| Compound | Symmetry | System | expt. | Functional | Remark | Result |
|---|---|---|---|---|---|---|
| orthorhombic Li₂OHI | Pnma | - | - | DD-r²SCANH with spin-orbit coupling | - | bandgap difference (lowest direct − fundamental, DD-r2SCANH) 0.00 eV |
| monoclinic SnCdF₄ | C2/c | - | - | hybrid DFT (HSE06) | - | calculated min. direct gap 3.39 eV |
| Cd(pyz)2(NbOF₅) under −2% strain | - | - | - | r²SCAN-D4 geometry with van der Waals radii | - | pore limiting diameter (PLD) 4.09 Å |
| H/Ge₁Si₂/H structure charged to 5E12 electrons/cm² | - | - | - | Our DFT code (LDA, rigid bands) | - | Stark shift of Eg 73 meV |
| tetragonal Pt₂ScB₂C | I4/mmm | H interstitial | - | DFT (r2SCAN) | - | interstitial hydrogen binding energy -0.69 eV; excess volume of the cell with one added H atom over the pristine cell 2.8 Å³; total magnetic moment of the cell with one extra H atom relative to the pristine cell 0.00 μ_B |
| Y2TeS2 | Immm | - | - | DFT (r2SCAN) | - | formation energy -2.2 eV atom⁻¹ |
| CuAl2-type iron distannide | - | - | - | DFT (r2SCAN) | - | calculated energy band gap 0.0 eV |
| ThGa | Pnma | - | - | DFT-PBE | - | ρ_calc 9.70 g/cc; decomposition energy (negative if stable) 3 meV per atom; cohesive energy 4.98 eV atom⁻¹; density of states at the Fermi energy 0.95 per eV per atom |
| tetragonal Pt₅SiSb₂ | I4/mcm | - | - | DFT (r2SCAN) | - | ρ_calc 13.87 g/cc; decomposition energy (negative if stable) 308 meV per atom; cohesive energy 4.99 eV atom⁻¹; density of states at the Fermi energy 0.32 per eV per atom |
| tetragonal ordered GaZr₀.₅Ti₀.₅Se | P4mm | - | - | r²SCAN+rVV10 | - | formation energy -1.0 eV atom⁻¹ |
| tetragonal Ba₅B₃CN₅ | I4mm | - | - | DFT (r2SCAN) | - | ρ_calc 4.84 g/cc; decomposition energy (negative if stable) 37 meV per atom; cohesive energy 5.29 eV atom⁻¹ |
| tetragonal Pt₂Ir₂Rh | I4/mmm | - | - | DFT (r2SCAN) | - | volume 15 Å³/atom |
| monoclinic Rh₃Te₈ | P2/m | - | - | DFT-PBEsol | - | net magnetic moment μ 0.0 μ_B/atom |
| orthorhombic TaCeC₂ | Pmmn | - | - | DFT (r2SCAN) | the magnetic order is undecided | net magnetic moment μ 0.2 μ_B/atom |
| orthorhombic PtOsSi | Pnma | (102)-oriented surface | - | DFT (r2SCAN) | - | surface energy per unit area 2.2 J m⁻² |
| Sr2Al2O5 | Ima2 | - | - | DFT (r2SCAN) | - | formation energy -3.2 eV atom⁻¹ |
| rhombohedral GaCu₂Ba | R3̄m | - | - | DFT (r2SCAN) | - | volume 22 Å³/atom |
| HF with added CF₃CO₂H (5000 Pa, 240 °C) | - | - | - | B3LYP-D3(BJ) saddle energies with OrbMol vibrations in Eyring rates | the pressure is the additive's, beside 1,000 Pa of HF | ratio of additive-assisted to total nitride etch rate 0.97; log10 nitride ER (nm/min) -1.50; log10 selectivity towards nitride 4.41 |
| type-A epitaxial NiSi₂ on 3 × 10²⁰ cm⁻³ doped Si | - | - | - | Our DFT code (LDA) | - | Schottky barrier height for electrons 0.312 eV; work of separation W_sep 2.73 J m⁻²; penetration of EF into the bands of the slab 0.00 eV; log₁₀ ρc,n -9.11 Ω cm²; log10 specific contact resistivity, p-type -9.01 Ω cm² |
| H₃CO–Si–Si(O)–Cl surface dimer | - | - | - | DFT-PBE | - | strain and steric energy 1.05 eV per dimer |
| claudetite II (diarsenic trioxide) | - | - | - | r²SCAN+rVV10 | - | EST (hole) 0.42 eV; separation between the STH level and the top of the valence band 1.42 eV |
| tetragonal lithium tungsten oxide | I4̄2d | - | Li2WO4 (C2/c): volume 10.36 Å³/atom (diffraction) | DFT (r2SCAN) | - | volume 13 Å³/atom |
| cubic BeRh₃La | Pm3̄m | - | - | DFT (r2SCAN) | - | formation energy -0.5 eV atom⁻¹ |
| orthorhombic NiSrGe | Cmce | - | - | DFT (r2SCAN) | - | net magnetic moment μ 0.0 μ_B/atom |
| hexagonal W₆Sr₂P₉ | P6̄2m | non-spin-polarized | - | DFT-PBE | - | ρ_calc 8.36 g/cc; cohesive energy 5.52 eV atom⁻¹; density of states at the Fermi energy 0.32 per eV per atom |
| CrB-type LaGa | Cmcm | - | - | DFT (r2SCAN) | - | volume 28 Å³/atom |
| hexagonal MgBa₃S₃Br₂ | P6₃/mcm | - | - | DFT (r2SCAN) | - | calculated energy band gap 3.4 eV |
| MgF2 | Pa-3 | - | - | DFT (r2SCAN) | - | net magnetic moment μ 0.0 μ_B/atom |
| tetragonal Ni₂HoSi₂ | I4/mmm | (103)-oriented surface | - | RPBE | - | DFT-RPBE adsorption energy E_ads of H -0.26 eV |
| tetragonal Cu₂NpSi₂ | I4/mmm | - | - | DFT (r2SCAN) | - | ρ_calc 8.79 g/cc; decomposition energy (negative if stable) -140 meV per atom; cohesive energy 4.80 eV atom⁻¹; density of states at the Fermi energy 0.35 per eV per atom |
| tetragonal IrDySi₃ | I4mm | (100)-oriented surface | - | DFT (r2SCAN) | - | surface energy per unit area 1.3 J m⁻² |
| ZnTe:Na ([Na] = 10^17 cm⁻³, growth temperature 600 °C, anion share 0.9) | - | - | - | VASP (PBEsol) | - | log₁₀ of the hole density in cm⁻³ 18.27; acceptor depth 0.0447 eV; log₁₀ of the charge carried by compensating defects in e per cm³ 14.23; dopant supersaturation -0.221 eV |